Computed values

With r2SCAN+rVV10, we obtain for K4P2PdS8 [P-1, no. 2] a theoretical Eg of 1.90 eV.
Calculations on KNb2O6Rb [R3m, no. 160] with HSE06 yield a theoretical Eg of 3.86 eV.
Calculations on AsI4Sb3Te4 [Cm, no. 8] with HSE06+D3(BJ) yield a theoretical Eg of 1.23 eV.
With PBEsol+D3(BJ)-ATM+SOC, we obtain for IrSF [P3m1] (at 4 GPa) a theoretical Eg of 0.60 eV.
With TM, we obtain for MgN2Ti [R-3m, no. 166] (lattice fixed to that of MgZrN2) a theoretical Eg of 0.61 eV.
With HLE17, we obtain for Fr2CdH4 [I4/mmm] (+3.6% shear strain between [001] and [110]) a theoretical Eg of 2.98 eV.
Calculations on CsI5In4 [I4/m, no. 87] with HSE06 yield a theoretical Eg of 2.52 eV.
Calculations on GeSe4Sn [C2/m, no. 12] (under biaxial strain of +0.75% in the (100) plane) with HSE06+D3(BJ) yield a theoretical Eg of 0.85 eV.
With LDA, we obtain for MgTe2Zn [P-4m2, no. 115] (under biaxial strain of +0.5% in the (100) plane) a theoretical Eg of 1.52 eV.
Calculations on tin sesquisulfide [C2/m, no. 12] with BEEF-vdW yield a theoretical Eg of 0.00 eV. As measured, Sn2S3 (Pnma) has a band gap of 1.15 eV (powder, optical measurement).
Calculations on YSc3Al4Pb4 [Cm] (on the lattice of YSc3Al4Ge4) with r2SCAN-L yield a theoretical Eg of 0.00 eV.
With HSE06, we obtain for BaC2Ru2 [I4/mmm, no. 139] (lattice fixed to that of BaFe2C2) a theoretical Eg of 0.00 eV.
With PBEsol, we obtain for PdSbV6 [Pm-3, no. 200] a theoretical Eg of 0.00 eV.
With LDA, we obtain for Al3CuRu2 [P4/mmm, no. 123] a theoretical Eg of 0.00 eV.
With HSEsol+SOC, we obtain for O4PbZn2 [Fd-3m, no. 227] a theoretical Eg of 1.13 eV.
With PBEsol, we obtain for TiRuAuPt [Pmmm] (on the lattice of TiRuIrPt) a theoretical Eg of 0.00 eV.
Calculations on Ba2TlTaO6 [Fm-3m] (+1.6% uniaxial strain along [001], other dimensions held) with HSE06 yield a theoretical Eg of 3.86 eV.
With HSE06, we obtain for Cu5Zn [P4/mmm, no. 123] a theoretical Eg of 0.00 eV.
Calculations on C4MoNbTi2 [P4mm, no. 99] with HISS yield a theoretical Eg of 0.00 eV.
With r2SCAN+rVV10, we obtain for Zn5S4Se [R3m] a theoretical Eg of 2.03 eV.
Calculations on h-boron nitride [P63/mmc, no. 194] with r2SCAN50 yield a theoretical Eg of 8.58 eV. Experimentally, it has a band gap of 5.9 eV (hexagonal, direct).
Calculations on AuAlSeS [Pma2] with HSE06+D3 yield a theoretical Eg of 2.42 eV.
Calculations on thortveitite-type indium disilicate (under uniaxial strain of -0.8% in the [010] direction) with r2SCANh (remark: doubtful: the step to a band edge, which was taken from another method's bands, may not hold here) yield a theoretical Eg of 4.59 eV.
With mTASK, we obtain for wurtzite cadmium oxide a theoretical Eg of 1.10 eV. Experiment gives CdO (Fm-3m) an optical gap of 2.3 eV (undoped).
Calculations on LaO4W [Cmmm, no. 65] with PBEsol (remark: doubtful: a missing or small moment may come from starting with too little spin, or none) yield a theoretical Eg of 0.00 eV.
With HSEsol, we obtain for AuClRb2 [Fm-3m, no. 225] a theoretical Eg of 3.89 eV.
Calculations on Al3AsSb2 [P3m1, no. 156] ((0001) biaxial strain, ε∥ = -2.4%, ε⊥ = 0) with HSE06 yield a theoretical Eg of 1.28 eV.
Calculations on carbon dioxide [R-3m, no. 166] with GW (G₀W₀@r2SCAN) yield a theoretical Eg of 10.89 eV.
With MS0, we obtain for Ag3Sb [Pmmn, no. 59] (under biaxial strain of +2.25% in the (010) plane) a theoretical Eg of 0.00 eV. In experiments on unstrained Ag3Sb (phase not stated), the band gap is 0 eV (metallic, no gap).
With MVS, we obtain for Au3Sn6BiSb2 [C2/m] (-0.75% uniaxial strain along [001]) a theoretical Eg of 0.00 eV.
With PBEsol+DMFT, we obtain for AlCrMnW [F-43m, no. 216] a theoretical Eg of 0.00 eV.
Calculations on Cs2RbAlF6 [Fm-3m] with evGW0@r2SCAN yield a theoretical Eg of 11.01 eV.